Crystal & Space group & Case & Functional & Remark & Result & observed \\
\hline
Co₂GaGe₂ & P3̄m1, #164 & - & r²SCAN & - & density 8.24 g/cm³; energy above competing phases 51 meV/atom; cohesive energy 4.07 eV/atom; states at Fermi level 0.30 per eV per atom & - \\
chalcopyrite cadmium tin arsenide (101) & - & - & r²SCAN & - & surface energy 0.57 J/m² & - \\
Dy₃Au₃Sb₄ & I4̄3d, #220 & - & HSE & 4f levels left out & calculated least direct gap 1.13 eV & - \\
Cu₂SiSe₂S & Imm2, #44 & - & r²SCAN+rVV10 & - & bulk modulus 80 GPa & - \\
ZrNb₂C₃ (010) & Immm, #71 & - & r²SCAN & - & adsorption energy of whole H2 in r2SCAN -0.16 eV & - \\
Nb2Mn3Al & P63/mmc & (20-21) surface & r²SCAN & - & surface energy 2.28 J/m² & - \\
LiIn₃As₂S₂ & P4̄m2, #115 & hydrogen at an interstitial site (Hᵢ) & a hydrogen-like model (on r²SCAN's band mass) & a hydrogen-like estimate & defect's donor level, below the conduction-band bottom 0.01 eV; defect's deepest level, from the nearer band edge 0.01 eV & - \\
Ba₆ZrO₈ & Fm3̄m, #225 & - & HSE & - & calculated least direct gap 4.00 eV; calculated band gap with spin-orbit coupling 3.92 eV; density 5.58 g/cm³; energy above competing phases 44 meV/atom & - \\
SrIn₂P₂ & P6₃/mmc, #194 & - & r²SCAN+rVV10 & - & net magnetic moment 0.00 μB per atom & - \\
Pd13Al2 & C2/m & - & GGA-PBEsol & - & density 11.06 g/cm³; energy above competing phases 10 meV/atom; states at Fermi level 1.23 per eV per atom & - \\
Bi₃ScO₆ & R3̄, #148 & - & HSE06, of the electrons alone, at long wavelengths & - & refractive index 2.220; birefringence 0.075 & - \\
Sc₅Rh₂Ga₄ & Pbam, #55 & neutral missing scandium atom (v_Sc), scandium-rich environment & r²SCAN & - & formation energy 2.12 eV & - \\
SrP₂ & P2₁/c, #14 & - & HSE & - & volume 24.4 Å³ per atom & - \\
LiCu₃ (021) & Cmmm, #65 & - & the study of adsorption in HSE06+D4 (starting from r²SCAN's structures) & - & adsorption energy of COOH by HSE06+D4 -1.61 eV; adsorption energy of HCOO by HSE06+D4 -2.47 eV; adsorption energy of COOH less that of HCOO by HSE06+D4 0.862 eV & - \\
K₂GeSe₃ & P1̄, #2 & - & r²SCAN+rVV10 & - & net magnetic moment 0.00 μB per atom & - \\
kyawthuite (bismuth antimonate) & - & - & r²SCAN & - & volume 13.1 Å³ per atom & volume 12.86 Å³/atom (293 K, diffraction) \\
VCr2C2 & Cmcm & neutral C vacancy & r²SCAN & - & change of the net moment by a vacancy 0.01 μB & - \\
1T-hafnium diselenide & P3̄m1, #164 & - & optB88-vdW & - & density 7.31 g/cm³ & density 7.46 g/cm³ \\
YMoO3 & Pnma & - & r²SCAN & - & bulk modulus 191 GPa & - \\
wolframite nickel(II) tungstate & - & - & r²SCAN & - & net magnetic moment 0.00 μB per atom & - \\
yttrium oxyorthogermanate (Y₂GeO₅) & C2/c, #15 & - & r²SCAN & - & volume 14.1 Å³ per atom & volume 14.09 Å³/atom (300 K, diffraction) \\
quadruple perovskite SrCu₃Sn₄O₁₂ & - & - & HSE & - & formation energy -1.53 eV per atom & - \\
Hf₄S & P2/c, #13 & - & r²SCAN & - & formation energy -0.63 eV per atom & - \\
K3Ag(ClO4)4 & Pm & no spin & HSE & - & volume 15.4 Å³ per atom & - \\
orthorhombic ruthenium diboride (110) & - & - & r²SCAN & - & surface energy 2.19 J/m² & - \\
BaYMg17 & R3m & - & r²SCAN & - & net magnetic moment 0.00 μB per atom & - \\
SrZr₃N₄ (310) & Pm3̄m, #221 & - & r²SCAN+rVV10 & - & surface energy 1.25 J/m² & - \\
Ge₂As₂Te₅ & P3̄m1, #164 & - & r²SCAN+rVV10 & - & bulk modulus 39 GPa & - \\
antifluorite magnesium germanide & - & - & G₀W₀@r²SCAN (with r²SCAN's spin-orbit coupling added) & - & calculated least direct gap by G0W0 with spin-orbit coupling 1.91 eV; calculated excess of the least direct gap over the band gap by G0W0 with spin-orbit coupling 1.23 eV & - \\
PtSe (103) & P4₂/mmc, #131 & - & r²SCAN+rVV10 & may be polar & surface energy 1.11 J/m² & - \\
TiNiSi-type MnCoSi & - & double counting: fixed, kelvin: 600 & r²SCAN+DMFT at 600 K with a fixed double counting & - & magnetic ions' share of the states at the poorer edge of the gap by DMFT, taken as 0 if there is no gap or a wide band sets it 0.00 % & - \\
FeNiSi & Pnma, #62 & - & r²SCAN+rVV10 & - & formation energy -0.36 eV per atom & - \\